Computed values

With GGA-PBE, we obtain for hexagonal TaMoS2Se2 (space group P-6m2) (remark: doubtful: it includes the strain energy of another functional's geometry) a ΔHf of -0.82 eV atom⁻¹.
With GGA-PBEsol, we obtain for In8P3As5 (space group Pm) (Pm order with 33% unlike pairs) a ΔHf of -0.20 eV atom⁻¹.
With MACE-MPA-0+D3(BJ) (machine-learned potential), we obtain for MgZnO2 (space group Cm) (Cm order with 54% unlike pairs) a ΔHf of -2.21 eV atom⁻¹.
With LAK, we obtain for trigonal Cd5HgSe5Te (space group P3m1) (remark: doubtful: it includes the strain energy of another functional's geometry) a ΔHf of -0.63 eV atom⁻¹.
With MACE-MPA-0 (machine-learned potential), we obtain for tetragonal bismuth scandium oxide BiScO3 (space group P4mm) a ΔHf of -2.44 eV atom⁻¹.
With GGA-PBEsol, we obtain for monoclinic intermetallic CoPtNi3Al3 (space group Pm) a ΔHf of -0.56 eV atom⁻¹.
Calculations on rhombohedral silver copper oxide AgCu3O2 (space group R-3m) with AM05 yield a ΔHf of -0.26 eV atom⁻¹.
With rev-vdW-DF2, we obtain for trigonal platinum tin molybdenum sulfide PtSnMoS6 (space group P3m1) a ΔHf of -0.52 eV atom⁻¹.
With GGA-PBEsol, we obtain for trigonal SnGe3C4 (space group P3m1) a ΔHf of 0.52 eV atom⁻¹.
Calculations on MoReP2Cl2 (space group P-6m2) with LDA yield a ΔHf of 0.00 eV atom⁻¹.
With MACE-MPA-0 (machine-learned potential), we obtain for orthorhombic magnesium copper oxide Mg3Cu2O5 (space group Immm) a ΔHf of -1.87 eV atom⁻¹.
Calculations on In3GaSe4 (space group I422) with GGA-PBEsol yield a ΔHf of -0.38 eV atom⁻¹.
Calculations on SiO2 (space group C2) with GGA-PBEsol (remark: doubtful: it includes the strain energy of another functional's geometry) yield a ΔHf of -2.74 eV atom⁻¹. When SiO2 (P3221) is measured, the formation enthalpy is -910.6 kJ/mol, or -3.146 eV/atom (298.15 K, CODATA key value).
Calculations on cubic intermetallic LiGa (space group Fd-3m) with RPBE (remark: doubtful: it includes the strain energy of another functional's geometry) yield a ΔHf of -0.31 eV atom⁻¹. Measurements on it find a formation enthalpy of -69 kJ/mol, or -0.36 eV per atom (by direct reaction calorimetry).
Calculations on tetragonal intermetallic TbGd4Tl3 (space group I4/mcm) with PBE+U yield a ΔHf of -0.30 eV atom⁻¹.
Calculations on trigonal calcium gallium aluminum arsenide CaGaAl2As (space group P3m1) with revTPSS (remark: doubtful: it includes the strain energy of another functional's geometry) yield a ΔHf of -0.39 eV atom⁻¹.
Calculations on cubic cobalt nitride Co4N (space group Pm-3m) with GGA-PBE (remark: doubtful: it includes the strain energy of another functional's geometry) yield a ΔHf of 0.04 eV atom⁻¹.
With GGA-PBE, we obtain for orthorhombic potassium barium silicide K2BaSi4 (space group Ima2) a ΔHf of -0.17 eV atom⁻¹.
With GGA-PBE, we obtain for orthorhombic intermetallic MnCoPtNi (space group Pmmm) (remark: doubtful) a ΔHf of -0.16 eV atom⁻¹.
Calculations on Sn4S5Se3 (space group Pm) (Pm order with 46% unlike pairs) with MACE-MPA-0+D3(BJ) (machine-learned potential) yield a ΔHf of -0.50 eV atom⁻¹.
Calculations on rutile TaO2 with r²SCAN (remark: doubtful: it includes the strain energy of another functional's geometry) yield a ΔHf of -2.83 eV atom⁻¹.
Calculations on GeZnSeTe (space group P-6m2) with MACE-MPA-0 (machine-learned potential) (remark: doubtful: it includes the strain energy of another functional's geometry) yield a ΔHf of -0.12 eV atom⁻¹.
Calculations on MgZnSSe (space group P3m1) with r²SCAN yield a ΔHf of -1.22 eV atom⁻¹.
Calculations on cubic potassium gallium fluoride K3GaF6 (space group Fm-3m) with GGA-PBEsol yield a ΔHf of -2.78 eV atom⁻¹.